Simulation summary

When unstrained Au2 In1 Yb1 (Fm-3m) is measured, a = 6.86 Å. According to GGA-PBEsol, Au2 In1 Yb1 [Fm-3m] (biaxial ε_∥ = +0.75%, (111) plane) has a lattice constant a of 6.848 Å, a density of 14.10 g/cm³, a mean distance to the nearest neighbour of 2.933 Å, a shortest distance from Au to its first shell of neighbours of 2.928 Å, a longest distance from Au to its first shell of neighbours of 2.978 Å and a strain normal to the (111) plane of -0.607 %.
As measured, unstrained Al9 Sr5 (R-3m) has a = 5.881, c = 35.71 Å (diffraction). According to GGA-PBE, Al9 Sr5 [R-3m] (biaxial ε_∥ = +2%, (0001) plane) has a lattice constant a of 5.983 Å, a lattice constant c of 35.44 Å, a density of 3.087 g/cm³, a mean distance to the nearest neighbour of 2.982 Å, a shortest distance from Al to its first shell of neighbours of 2.717 Å and a longest distance from Al to its first shell of neighbours of 3.487 Å.
At the r²SCAN level, ScSbSe3 [R3m] (at 8 GPa) shows a lattice constant a of 3.773 Å, a lattice constant c of 27.05 Å, a density of 6.030 g/cm³, a mean distance to the nearest neighbour of 2.631 Å and a mean distance from the Sc site to its 6 nearest neighbours of 2.774 Å.
According to GGA-PBE, ordered In0.25Ga0.375Al0.375N [Cm] (ε_[001] = +1.5%, uniaxial) has a lattice constant a of 21.92 Å, a lattice constant b of 3.249 Å, a lattice constant c of 5.783 Å, a density of 5.276 g/cm³, a mean distance to the nearest neighbour of 1.951 Å and a shortest distance from In to its first shell of neighbours of 2.110 Å.
In the lab, unstrained SiO2 (amorphous, fused quartz) shows a density of 2200 kg/m³ (298 K). In the lab, unstrained SiO2 (β-cristobalite, I-42d) shows a = 5.07, c = 7.17 Å. According to GGA-PBE, β-cristobalite silicon dioxide [I-42d] (biaxial ε_∥ = -0.5%, (001) plane) has a lattice constant a of 5.016 Å, a lattice constant c of 7.398 Å, a density of 2.144 g/cm³, a mean distance to the nearest neighbour of 1.626 Å, a shortest distance from Si to its first shell of neighbours of 1.626 Å and a longest distance from Si to its first shell of neighbours of 1.626 Å.
According to r²SCAN, Ge1 Nb1 Si3 W1 [Cm] (pressure: 4 GPa) has a lattice constant a of 8.638 Å, a lattice constant b of 3.247 Å, a lattice constant c of 6.507 Å, a density of 8.503 g/cm³, a mean distance to the nearest neighbour of 2.624 Å and a shortest distance from Nb to its first shell of neighbours of 2.658 Å.
According to GGA-PBEsol, Mo1 N2 Ta1 [Imm2] (ε_[010] = +2.4%, uniaxial) has a lattice constant a of 2.881 Å, a lattice constant b of 11.74 Å, a lattice constant c of 4.891 Å, a density of 12.24 g/cm³, a mean distance to the nearest neighbour of 2.196 Å and a shortest distance from Ta to its first shell of neighbours of 2.192 Å.
At the GGA-PBEsol level, ordered In0.25Al0.75N [Cm] (ε_[001] = +1%, uniaxial) shows a lattice constant a of 11.79 Å, a lattice constant b of 3.197 Å, a lattice constant c of 5.630 Å, a density of 4.472 g/cm³, a mean distance to the nearest neighbour of 1.923 Å and a shortest distance from N to its first shell of neighbours of 1.863 Å.
At the r²SCAN level, ordered Sn0.125Si0.875 [Pm] shows a lattice constant a of 6.503 Å, a lattice constant b of 3.922 Å, a lattice constant c of 6.815 Å, a density of 3.012 g/cm³, a mean distance to the nearest neighbour of 2.380 Å and a β of the conventional cell of 90.02 °.
Experiment gives Ti2C (Fd-3m) a = 8.6 Å (ordered carbon vacancies, 33 at.% C). According to GGA-PBEsol, cubic dititanium carbide has a lattice constant a of 8.550 Å, a density of 4.580 g/cm³ and a mean distance to the nearest neighbour of 2.089 Å.
According to GGA-PBE, HfZr2TiO8 [I-42m] (+1.6% uniaxial strain along [001]) has a lattice constant a of 5.052 Å, a lattice constant c of 10.70 Å, a density of 6.527 g/cm³, a mean distance to the nearest neighbour of 1.985 Å, a shortest distance from Ti to its first shell of neighbours of 1.860 Å and a longest distance from Ti to its first shell of neighbours of 1.860 Å.
According to GGA-PBEsol, ZrSi3O8 [C2] has a lattice constant a of 7.484 Å, a lattice constant b of 7.623 Å, a lattice constant c of 7.550 Å, a density of 2.340 g/cm³, a mean distance to the nearest neighbour of 1.649 Å and a β of the conventional cell of 90.05 °.
When unstrained SiC (phase not stated) is measured, the density is 3.2 g/cm³ (fiber). At the GGA-PBEsol level, SiC (silicon carbide) [P3m1] (ε_[0001] = +2%, uniaxial) shows a lattice constant a of 3.075 Å, a lattice constant c of 12.85 Å, a density of 3.163 g/cm³, a mean distance to the nearest neighbour of 1.891 Å, a shortest distance from C to its first shell of neighbours of 1.890 Å and a longest distance from C to its first shell of neighbours of 1.923 Å.
At the PBE+D3(BJ) level, As2 Cl2 Sb1 Ta1 [P3m1] shows a lattice constant a of 3.478 Å, a lattice constant c of 12.92 Å, a density of 6.422 g/cm³, a mean distance to the nearest neighbour of 2.684 Å, a shortest distance from Sb to its first shell of neighbours of 2.720 Å and a longest distance from Sb to its first shell of neighbours of 2.928 Å.
At the rev-vdW-DF2 level, Mo1 Re1 S4 [P-6m2] shows a lattice constant a of 3.175 Å, a lattice constant c of 12.14 Å, a density of 6.428 g/cm³ and a mean distance to the nearest neighbour of 2.408 Å.
At the GGA-PBEsol level, Fe2 Ge2 Mn1 Ni1 [P3m1] shows a lattice constant a of 4.031 Å, a lattice constant c of 5.011 Å, a density of 8.726 g/cm³ and a mean distance to the nearest neighbour of 2.372 Å.
At the PBE+D3(BJ) level, Cu3 O1 S5 Zn3 [P3m1] (pressure: 1 GPa) shows a lattice constant a of 3.695 Å, a lattice constant c of 17.28 Å, a density of 4.577 g/cm³, a mean distance to the nearest neighbour of 2.138 Å, a shortest distance from S to its first shell of neighbours of 1.657 Å and a longest distance from S to its first shell of neighbours of 2.358 Å.
According to GGA-PBEsol, ordered Cd0.375Hg0.375Zn0.25Se [Cmm2] (biaxial ε_∥ = +0.8%, (001) plane) has a lattice constant a of 8.534 Å, a lattice constant b of 8.534 Å, a lattice constant c of 11.83 Å, a density of 6.559 g/cm³, a mean distance to the nearest neighbour of 2.530 Å and a shortest distance from Zn to its first shell of neighbours of 2.461 Å.
At the GGA-PBEsol level, C9 Ge5 Si1 Sn3 [P31m] (biaxial ε_∥ = +1%, (0001) plane) shows a lattice constant a of 5.814 Å, a lattice constant c of 8.151 Å, a density of 5.953 g/cm³, a mean distance to the nearest neighbour of 1.987 Å, a shortest distance from Ge to its first shell of neighbours of 1.943 Å and a longest distance from Ge to its first shell of neighbours of 2.066 Å.
According to GGA-PBEsol, Bi1 Li2 Nb1 O6 [R3] (ε_[0001] = +0.5%, uniaxial) has a lattice constant a of 5.214 Å, a lattice constant c of 14.08 Å, a density of 6.190 g/cm³, a mean distance to the nearest neighbour of 1.970 Å, a shortest distance from O to its first shell of neighbours of 1.927 Å and a longest distance from O to its first shell of neighbours of 2.355 Å.
At the GGA-PBE level, O4 Ti1 W1 [P21/c] (ε_[100] = +1%, uniaxial) shows a lattice constant a of 5.663 Å, a lattice constant b of 4.774 Å, a lattice constant c of 5.646 Å, a density of 7.320 g/cm³, a mean distance to the nearest neighbour of 1.992 Å and a shortest distance from Ti to its first shell of neighbours of 2.019 Å.
At the r²SCAN level, In2 N7 Sc5 [C2/m] (biaxial ε_∥ = -2.25%, (001) plane) shows a lattice constant a of 13.74 Å, a lattice constant b of 3.159 Å, a lattice constant c of 7.912 Å, a density of 5.726 g/cm³, a mean distance to the nearest neighbour of 2.215 Å and a shortest distance from N to its first shell of neighbours of 2.205 Å.
As measured, Y (hcp, P63/mmc) at ambient pressure has a density of 4.472 g/cm³. As measured, Y (hexagonal, P63/mmc) at ambient pressure has a = 3.65 Å. According to GGA-PBEsol, hcp Y [P63/mmc] (at 3 GPa) has a lattice constant a of 3.509 Å, a lattice constant c of 5.490 Å, a density of 5.043 g/cm³, a mean distance to the nearest neighbour of 3.412 Å, a shortest distance from Y to its first shell of neighbours of 3.412 Å and a longest distance from Y to its first shell of neighbours of 3.509 Å.
According to GGA-PBEsol, ordered Sn0.25Si0.25Ge0.5 [P31m] has a lattice constant a of 7.121 Å, a lattice constant c of 6.793 Å, a density of 4.878 g/cm³ and a mean distance to the nearest neighbour of 2.455 Å.
As measured, Ag1 Li2 Sn1 (Fm-3m) has a = 6.565 Å (diffraction). At the GGA-PBEsol level, Ag1 Li2 Sn1 [Fm-3m] shows a lattice constant a of 6.429 Å, a density of 6.011 g/cm³ and a mean distance to the nearest neighbour of 2.784 Å.
According to GGA-PBEsol, ordered Co3As0.5P0.5 [C2] (biaxial ε_∥ = -1%, (010) plane) has a lattice constant a of 12.32 Å, a lattice constant b of 4.431 Å, a lattice constant c of 8.686 Å, a density of 8.854 g/cm³, a mean distance to the nearest neighbour of 2.226 Å and a shortest distance from As to its first shell of neighbours of 2.253 Å.
When B3 Ba1 Li1 S6 (Cc) is measured, a = 15.116, b = 8.824, c = 8.179 Å (diffraction, on the paper's own axes). According to GGA-PBE, B3 Ba1 Li1 S6 [Cc] (biaxial ε_∥ = +2%, (001) plane) has a lattice constant a of 15.51 Å, a lattice constant b of 9.081 Å, a lattice constant c of 8.442 Å, a density of 2.363 g/cm³, a mean distance to the nearest neighbour of 1.995 Å and a shortest distance from B to its first shell of neighbours of 1.785 Å.
According to GGA-PBE, Fe2 Ge1 Si2 Sm3 [Cmcm] has a lattice constant a of 4.143 Å, a lattice constant b of 10.91 Å and a lattice constant c of 14.03 Å.
At the GGA-PBEsol level, an atomically thin sheet of NbS2 (niobium disulphide) shows a lattice constant a of 3.300 Å, a mean distance to the nearest neighbour of 2.460 Å, a height between the outermost atoms of 3.113 Å, a shortest distance from Nb to its first shell of neighbours of 2.460 Å and a longest distance from Nb to its first shell of neighbours of 2.460 Å.
According to r²SCAN, Lu1 O3 Y1 [P3m1] (biaxial ε_∥ = -1%, (0001) plane) has a lattice constant a of 3.583 Å, a lattice constant c of 17.60 Å, a density of 7.941 g/cm³, a mean distance to the nearest neighbour of 2.233 Å, a shortest distance from O to its first shell of neighbours of 2.150 Å and a longest distance from O to its first shell of neighbours of 2.552 Å.
At the r²SCAN level, Ag2 Cu1 Sn1 [P3m1] (pressure: 5 GPa) shows a lattice constant a of 3.021 Å, a lattice constant c of 8.716 Å, a density of 9.593 g/cm³ and a mean distance to the nearest neighbour of 2.704 Å.
At the GGA-PBEsol level, Al1 Ga3 In2 N6 [P3m1] shows a lattice constant a of 3.279 Å, a lattice constant c of 16.15 Å, a density of 6.069 g/cm³ and a mean distance to the nearest neighbour of 1.973 Å.